Q: What does MS1 give for B3 beryllium telluride (shear strain of +1.5% between the [110] and [001] directions)?
A: The calculated band gap is 2.4 eV.
When unstrained BeTe (F-43m) is measured, the band gap is 2.8 eV.

Task: estimate the r2SCAN result for orthorhombic In₄PAs₂Sb (space group #25) (remark: doubtful: two programs disagree under PBEsol).
Answer: average lattice thermal conductivity at 300 K 13.94 W/(m·K)

Q: What does OFR2 give for hexagonal niobium(III) nitride (space group #189)?
A: The mean atomic volume is 11 Å³ per atom.
In the lab, NbN (Fm-3m) shows a volume of 10.50 Å³/atom (diffraction).

Q: What does HSE06 give for Ba2AlAu (space group Amm2)?
A: The mean atomic volume is 36 Å³ per atom.

Task: estimate the r2SCAN+SOC result for trigonal Ca-Mg-Au-In compound CaMgAu₂In₂ (space group #164).
Answer: DOS within ~0.2 eV of EF 0.365 states/eV per atom

Task: estimate the PBEsol result for rhombohedral Cs₄SeTe (space group #166).
Answer: bulk modulus 12 GPa

Task: estimate the AM05 result for Sb4AlNAs4 (space group I-4).
Answer: E_f 0.2 eV atom⁻¹

Task: estimate the PBEsol result for rhombohedral lithium magnesium nitride Li₄MgN₂ (space group #166).
Answer: E_f -0.4 eV atom⁻¹